{"formula": "ordered Sn0.375Ge0.25Si0.375", "sg": "P3m1", "xc": "r²SCAN", "formation enthalpy [eV/atom]": 0.18}
{"formula": "GaAl4BP6", "sg": "Cm", "xc": "GFN1-xTB (tight binding)", "remark": "without LO-TO splitting", "highest optical phonon frequency at Γ [cm⁻¹]": 547}
{"formula": "Sc2TaPt3", "sg": "Immm", "xc": "SevenNet-l3i5 (machine-learned potential)", "formation enthalpy [eV/atom]": -1.04}
{"formula": "CdAg2TiS4", "sg": "I-4", "xc": "r2SCAN+D3(BJ)-ATM", "formation enthalpy [eV/atom]": -0.83}
{"formula": "ordered Zn0.5Hg0.5Te", "sg": "P3m1", "case": "+3% biaxial strain in the (11-20) plane", "xc": "Stillinger-Weber (force field)", "volume per atom [A^3/atom]": 31.7}
{"formula": "GaAl3N3Sb", "sg": "P3m1", "xc": "DFT-LDA", "volume per atom [A^3/atom]": 14.0}
{"formula": "CaCdHf2O6", "sg": "Imm2", "xc": "GGA-PBEsol", "Debye temperature from elastic wave velocities [K]": 470.4}
{"formula": "LiAlO2", "sg": "I-42d", "xc": "HSE", "computed min. direct gap [eV]": 7.152}
{"formula": "MoPd3", "sg": "R-3m", "case": "+2.25% shear strain between [1-100] and [11-20]", "xc": "r²SCAN", "remark": "without LO-TO splitting", "highest optical phonon frequency at Γ [cm⁻¹]": 233}
{"formula": "LuTaS4", "sg": "C2/c", "case": "+1.5% uniaxial strain along [001], other dimensions held", "xc": "HSE", "computed min. direct gap [eV]": 1.462, "energy relative to the unstrained structure [meV/atom]": 2.446, "uniaxial stress (tension positive) [GPa]": 2.453}
{"formula": "Zr3HfN2", "sg": "Amm2", "case": "on the lattice of Zr3TiN2", "xc": "HSE", "computed E_gap [eV]": 0.00}
{"formula": "SrAgO2", "sg": "P4/mmm", "case": "+0.8% uniaxial strain along [001]", "xc": "BEEF-vdW", "lowest optical phonon frequency at Γ (imaginary shown as negative) [cm⁻¹]": 64.85}
{"formula": "BaCaCu4Si4", "sg": "Cmmm", "xc": "r²SCAN", "volume per atom [A^3/atom]": 17.5}
{"formula": "delafossite ScCuO2", "sg": "R-3m", "xc": "vdW-DF-cx", "volume per atom [A^3/atom]": 12.7, "experiment": "volume = 12.75 Å³/atom (diffraction)"}
{"formula": "AsSBr", "sg": "P-1", "case": "at 2 GPa", "xc": "PET-OMat-S+D3(BJ) (machine-learned potential)", "volume per atom [A^3/atom]": 23.2}
{"formula": "In2AlP2Sb", "sg": "P3m1", "xc": "r²SCAN", "formation enthalpy [eV/atom]": -0.36}